DFT results

According to DFT (r2SCAN), ordered Sn0.4375Ge0.4375Si0.125 in P3m1 has a formation energy of 0.1 eV per atom.
At the hybrid DFT (HSE06) level, NiCs2Br5 in P4/mmm shows a formation energy of -1.3 eV per atom.
At the DFT (r2SCAN) level, CeAu2Sn2 in I4/mmm shows a formation energy of -0.5 eV per atom.
At the rev-vdW-DF2 level, CdSe in P63/mmc (started as C2/m) shows a formation energy of -0.5 eV per atom. As measured, CdSe (P63mc) has a formation enthalpy of -140 kJ/mol (298 K, thermochemical tables).
According to DFT (PBEsol), Pb5SnSeTe5 in Pm has a formation energy of -0.4 eV per atom.
At the r2SCAN-L level, ordered MgGeSb0.5P0.5As in P1 (remark: doubtful: it includes the strain energy of another functional's geometry) shows a formation energy of -0.3 eV per atom.
According to hybrid DFT (HSE06), Na2NbVS4 in P-6m2 (remark: doubtful: it includes the strain energy of another functional's geometry) has a formation energy of -1.3 eV per atom.
According to DFT (PBEsol), Ni4Pt2Fe in C2/m has a formation energy of -0.1 eV per atom.
At the WC level, AuInSn4 in I-4m2 (remark: doubtful: it includes the strain energy of another functional's geometry) shows a formation energy of 0.0 eV per atom.
At the WC level, BiPt2SbAs2 in P21 (remark: doubtful: it includes the strain energy of another functional's geometry) shows a formation energy of -0.4 eV per atom.
According to DFT (PBEsol), SnCd6SSe6 in R3m has a formation energy of -0.5 eV per atom.
According to MACE-MPA-0 (machine-learned potential), Ba2Mg4CoPt in Amm2 (Amm2 order with 44% unlike pairs) has a formation energy of -0.2 eV per atom.
According to RPA@r2SCAN, Sc2O in I41/amd has a formation energy of -2.1 eV per atom.
At the WC level, PbPtSr in P213 (remark: doubtful: it includes the strain energy of another functional's geometry) shows a formation energy of -0.5 eV per atom.
According to hybrid DFT (HSE06), In2Li2SrP2 in R-3m (remark: doubtful: it includes the strain energy of another functional's geometry) has a formation energy of -0.5 eV per atom.
At the DFT (r2SCAN) level, Mo5Cr2 in C2/m shows a formation energy of 0.1 eV per atom.